Compound	Symmetry	Theory	Result	measured
CoP2	#14	r²SCAN	a 5.528 Å; lattice constant b 5.532 Å; c lattice constant 5.594 Å; ∠(a, c) 114.36 °	a = 5.55, b = 5.54, c = 5.61 Å (powder, on the paper's own axes)
CuHg(SeO3)2	#14	MS2	a 7.567 Å; lattice constant b 10.615 Å; c lattice constant 7.463 Å; ∠(a, c) 94.68 °	-
PtTe	#166	LDA	a 3.935 Å; c lattice constant 19.691 Å	a = 3.963, c = 19.983 Å (ZrCl type, monoclinic structure described in idealised rhombohedral symmetry, hexagonal axes)
PbFeO(BO3)	#62	optB86b-vdW	a 6.565 Å; lattice constant b 5.927 Å; c lattice constant 8.793 Å	a = 7.009, b = 5.941, c = 8.334 Å (293 K, diffraction, on the paper's own axes)
Ag2PdO2	#71	optB88-vdW	a 3.033 Å; lattice constant b 4.578 Å; c lattice constant 10.049 Å	a = 3.008 Å (X-ray powder diffraction, on the paper's own axes)
OsAl2	#139	optB86b-vdW	a 3.173 Å; c lattice constant 8.308 Å	a = 3.162, c = 8.302 Å (MoSi2 type)
ZrSnS3	#62	optB86b-vdW	a 9.229 Å; lattice constant b 3.724 Å; c lattice constant 13.770 Å	a = 9.188, b = 3.717, c = 13.839 Å (295 K, diffraction, on the paper's own axes)
geversite (PtSb2)	-	RPBE	a 6.597 Å	a = 6.43 Å (powder X-ray diffraction with silicon standard)
In(OH)3	#148	BEEF-vdW	a 11.582 Å; c lattice constant 7.007 Å	-
La10OSe14	#142	r²SCAN	a 16.002 Å; c lattice constant 21.167 Å	a = 15.888, c = 21.014 Å (153 K, diffraction)
Y3Ga5O12 garnet	-	vdW-DF-cx	a 12.292 Å	a = 12.29 Å (garnet, single crystal)
trigonal CsNO3	-	BLYP	a 11.413 Å; c lattice constant 8.066 Å	a = 10.95, c = 7.716 Å (II (trigonal), 298 K)